formula, symmetry, expt., method, static dielectric constant
TaGdO4, #14, -, "r²SCAN, with HSE06's ε∞", 34
Hf3ZrO8, P-42m, -, r2SCAN, 75
double perovskite MnCoY2O6, -, "static permittivity 16 (polycrystal, infrared reflectivity)", HSE06, 18
TiAlAsO6, #150, -, HSE06, 22